DFT results

- Mg1 Mo1 O6 Sc2 (space group P1): r2SCAN+U largest spin moment within a sphere 1.07 μB
- Fe1 Mg1 Rh14 (space group P4/mmm): r2SCAN largest spin moment within a sphere 3.41 μB
- angelellite (Fe4O3(AsO4)2) (space group P-1): r2SCAN+U largest spin moment within a sphere 3.95 μB [observed: ordered moment = 3.34 μB (for Fe, neutron powder diffraction)]
- Fe6 La12 Sn1 (space group Im-3): r2SCAN largest spin moment within a sphere 2.34 μB
- ZrCo2Ga3 (space group Cmcm): r2SCAN largest spin moment within a sphere 0.76 μB
- CdCl2-type CoCl2: r2SCAN+U+rVV10 largest spin moment within a sphere 2.67 μB [observed: ordered moment = 3 μB (for Co, neutron diffraction)]
- Al3 Fe2 Pd1 (space group P4/mmm): r2SCAN largest spin moment within a sphere 1.93 μB
- Co1 S5 Y7 (space group Cmcm): r2SCAN largest spin moment within a sphere 1.62 μB
- clinoferrosilite (FeSiO3): r2SCAN+U largest spin moment within a sphere 3.48 μB, best other order less best altermagnet -3.6 meV per magnetic atom
- Fe1 La4 Sn8 (space group Pmm2): r2SCAN largest spin moment within a sphere 2.69 μB
- CrZr3Te8 (space group R-3m): r2SCAN+rVV10 largest spin moment within a sphere 3.10 μB
- Al3 Gd1 O7 Sr1 (space group Cmm2): r2SCAN largest spin moment within a sphere 6.87 μB, mean spin splitting in the top 1 eV of filled states 0.009 eV, mean spin splitting in the bottom 1 eV of empty states 0.00 eV, best other order less best altermagnet 0.0 meV per magnetic atom
- Cr1 O7 P2 Zn1 (space group P21/c): r2SCAN+U largest spin moment within a sphere 3.12 μB, best other order less best altermagnet -1.1 meV per magnetic atom
- Cs2CrCl5 (space group P4/mmm): r2SCAN+U+rVV10 largest spin moment within a sphere 2.73 μB
- MnRhPdPt (space group Pmmm): r2SCAN largest spin moment within a sphere 4.03 μB
- Cr1 Ga1 V6 (space group Amm2): r2SCAN largest spin moment within a sphere 0.80 μB